Calculated properties

fcc Cd | PBEsol | volume: 21.0 Å³/atom; vs expt.: Cd (P63/mmc): volume = 21.59 Å³/atom (diffraction)